First-principles data

As measured, RbClO3 (R3m) has a = 6.092, c = 8.129 Å (KBrO3 type). At the optB88-vdW level, rubidium chlorate (R3m, No. 160) shows a unit cell dimension a of 6.044 Å and a lattice parameter c of 8.051 Å.

In experiments on CaF2 (Fm-3m), the zone-centre LO phonon is 472 cm⁻¹ (fluorite, 80 K). At the PBE+D3 level, calcium fluoride (Fm-3m, No. 225) shows a NAC-corrected ω_max at Γ of 459 cm-1 and a zone-center LO phonon frequency of 459 cm-1.

Experiment gives NiHoSb (F-43m) a volume of 20.46 Å³/atom (diffraction). At the r²SCAN level, half-Heusler NiHoSb shows a cell volume per atom of 21 Å³ per atom.

In experiments on PbTl4Te3 (I4/mcm), the band gap is 0.19 eV (tetragonal, single crystal, ellipsometry / UV-vis diffuse reflectance). At the CAM-B3LYP level, PbTl4Te3 (I4/mcm, No. 140) (geometry optimized at the r²SCAN+rVV10 level) shows a calculated minimum direct band gap of 2.50 eV.

As measured, Ti2CS (P63/mmc) has a bulk modulus of 191 GPa (powder, synchrotron X-ray diffraction in a diamond anvil cell to 47 GPa). According to PBEsol, Ti2CS MAX phase has a bulk modulus B0 of 197 GPa.

At the RPBE level, alpha-manganese sulfide (Fm-3m, No. 225) (remark: in its own antiferromagnetic order) shows a net magnetization of 0.0 μB/atom.

In experiments on MnPSe3 (R-3), a = 6.394, c = 20.019 Å (100 K). According to revPBE+D3, manganese phosphorus triselenide (R-3, No. 148) (remark: D3 may have made this false) has a unit cell dimension a of 6.243 Å and a lattice parameter c of 18.887 Å.

According to revTPSS, CdSr2Ge2OS6 (P-421m, No. 113) has a cell volume per atom of 24 Å³ per atom.